Simulation summary

1. rhombohedral ZnSiN₂ [R3m]: PBE+D3(BJ) bulk elastic modulus 180 GPa
2. tetragonal CsAuCl₃ perovskite, uniaxial strain ε = +2.4% along [001]: HSE06@PBE calculated smallest direct gap 1.173 eV
3. hexagonal ZnCdAsCl [P6̄m2]: PET-OMAD-S (machine-learned potential) (remark: without LO-TO splitting) maximum zone-center phonon frequency (no LO-TO splitting) 241 1/cm
4. hexagonal AgZn₃B [P6/mmm], pressurized to 6 GPa: BLYP (remark: doubtful) density of electronic states g(E) within roughly 0.2 eV on either side of the Fermi level 0.193 states/eV per atom
5. WO3 [P4/nmm]: PET-MAD-S 1.6 (machine-learned potential) volume per atom 13.9 Å3/atom [measured: volume = 13.83 Å³/atom (diffraction)]
6. monoclinic ZrSe₂ [P2₁/c]: LAK (remark: doubtful: it includes the strain energy of another functional's geometry) enthalpy of formation -1.36 eV atom⁻¹
7. tetragonal Ni₃Cu₄ [I4/mmm], pressurized to 8 GPa: DFT (PBEsol) a 2.456 Å, length of lattice vector c 24.31 Å, ρ 9.746 g/cm³, mean nearest-neighbour (NN) spacing 2.435 Å, shortest center-to-vertex distance in the Cu coordination polyhedron 2.447 Å, longest Cu bond length in the first coordination shell 2.489 Å
8. tetragonal RbCu₄S₃ [P4/mmm], sheared by +1.8% between the [110] and [001] axes: DFT-LDA density of electronic states g(E) within roughly 0.2 eV on either side of the Fermi level 0.501 states/eV per atom
9. monoclinic Cs₃CoGe₂O₇ [C2/c]: PBE+U enthalpy of formation -1.98 eV atom⁻¹
10. alpha-Si₃N₄ [P31c], sheared by +3.6% between the [0001] and [11̄00] axes: DFT (PBEsol) mean nearest-neighbour (NN) spacing 1.737 Å, shortest center-to-vertex distance in the N coordination polyhedron 1.723 Å, longest N bond length in the first coordination shell 1.766 Å
11. CrCS [Pmn21], -1% uniaxial strain along [001]: DFT-LDA calculated band gap 0.00 eV
12. orthorhombic NiCrO₄ [Cmcm]: CHGNet 0.3.0 (machine-learned potential) (remark: doubtful: the cell may not be fully relaxed) volume per atom 12.1 Å3/atom [measured: volume = 11.51 Å³/atom (diffraction)]
13. cubic AlSb, pressurized to 0.5 GPa: PET-OMat-S (machine-learned potential) H − H_WZ -3.87 meV/atom
14. orthorhombic TiO₂ [Pca2₁], pressurized to 10 GPa: DFT (PBE) enthalpy difference with respect to the P21/c structure 35.11 meV/atom
15. hexagonal InAlS₃ [P6₃/mmc], uniaxial strain ε = -0.5% along [112̄0]: HSE06@PBE calculated smallest direct gap 2.223 eV
16. orthorhombic MgZnSiO₄ [I2₁2₁2₁], uniaxial strain ε = +1.5% along [010]: HSE06@PBE calculated band gap 5.31 eV
17. trigonal AlGaP₂ [P3m1], -2% (0001) biaxial strain: DFT (PBE) m_h* (harmonic average over directions) 0.320 m₀, energy difference ΔE with respect to the unstrained lattice 10.86 meV/atom, mean in-plane stress σ_∥ (positive = tensile) -4.004 GPa
18. rocksalt KBr, pressurized to 1 GPa: DFT (PBE) electron effective mass m* 0.37 m₀ [measured: KBr (Fm-3m) at ambient pressure: electron mass = 0.7 m_e (polaron, cyclotron resonance)]
19. orthorhombic In₂AlN₃ [Cmc2₁], -2.4% (100) biaxial strain: HSE06 hybrid DFT calculated smallest direct gap 2.041 eV
20. trigonal Al₃P₂As [P3m1]: r2SCAN meta-GGA calculated smallest direct gap 2.904 eV
21. Ta2W4CN5 [P3m1]: PET-OMat-S (machine-learned potential) Hill-averaged shear modulus G_H 219.1 GPa, E_VRH 544.7 GPa, elastic stiffness coefficient c11 592.4 GPa, elastic stiffness coefficient c12 261.2 GPa, elastic stiffness coefficient c13 178.9 GPa, elastic stiffness coefficient c33 764.4 GPa
22. trigonal TaNb₂C₃ [P3̄m1]: DFT (PBE) a 3.165 Å, length of lattice vector c 7.759 Å, ρ 9.939 g/cm³, mean nearest-neighbour (NN) spacing 2.233 Å, shortest center-to-vertex distance in the Nb coordination polyhedron 2.234 Å, longest Nb bond length in the first coordination shell 2.250 Å
23. tetragonal Fe [I4/mmm], +1.6% (001) biaxial strain: r2SCAN meta-GGA volume per atom 11.6 Å3/atom [measured: unstrained Fe (Im-3m): volume = 11.73 Å³/atom (diffraction)]
24. vacancy-ordered double perovskite Rb2SnBr6 [Fm-3m]: MACE-MPA-0 (machine-learned potential) volume per atom 37.4 Å3/atom